Computed values

At the DFT (LDA) level, Mg2Pt5P2 (space group P4/mmm) shows a cell volume per atom of 15 A^3/atom. According to r2SCAN+D3(BJ)-ATM, MgScS2 (space group R-3m) has a cell volume per atom of 17 A^3/atom. At the DFT-PBEsol level, ordered LaGaTeSe0.5S0.5 (space group Pm) shows a cell volume per atom of 26 A^3/atom. At the DFT-PBEsol level, zinc sulphide (space group Cm) shows a cell volume per atom of 19 A^3/atom. Measurements on ZnS (4-layer polytype, P63mc) find a volume of 19.81 Å³/atom (diffraction). At the PET-MAD-S 1.6 (machine-learned potential) level, ordered Ba0.5Sr0.25Ca0.25Se0.75S0.25 (space group Pm) shows a cell volume per atom of 31 A^3/atom. At the DFT (r2SCAN) level, Gd2S3-type yttria shows a cell volume per atom of 13 A^3/atom. In the lab, Y2O3 (Ia-3) shows a volume of 14.89 Å³/atom (diffraction). According to MS1, ordered BeSn0.5Si0.5As2 (space group I-4) has a cell volume per atom of 21 A^3/atom. At the DFT-PBEsol level, C40 tantalum digermanide shows a cell volume per atom of 16 A^3/atom. In experiments on it, the volume is 15.79 Å³/atom (diffraction). According to DFT (r2SCAN), ordered ZnS0.75Te0.125Se0.125 (space group Pm) has a cell volume per atom of 21 A^3/atom. At the SCAN+rVV10 level, LiAg3Lu4Te8 (space group P-3m1) shows a cell volume per atom of 27 A^3/atom. According to r2SCAN+D3(BJ)-ATM, Mg2IrAl3 (space group P6_3/mmc) has a cell volume per atom of 16 A^3/atom. According to PET-OMAD-S (machine-learned potential), LuScC3N6 (space group R3) has a cell volume per atom of 14 A^3/atom. At the rigid-ion Morse (force field) level, ZrTiGe2O8 (space group Cmm2) shows a cell volume per atom of 10 A^3/atom. At the DFT (r2SCAN) level, TlInF3 (space group I4/mmm) shows a cell volume per atom of 19 A^3/atom. At the DFT-PBEsol level, ThRhSb (space group F-43m) shows a cell volume per atom of 24 A^3/atom. According to DFT-PBEsol, ordered LaZr0.25Ti0.75Si (space group I-42m) has a cell volume per atom of 22 A^3/atom.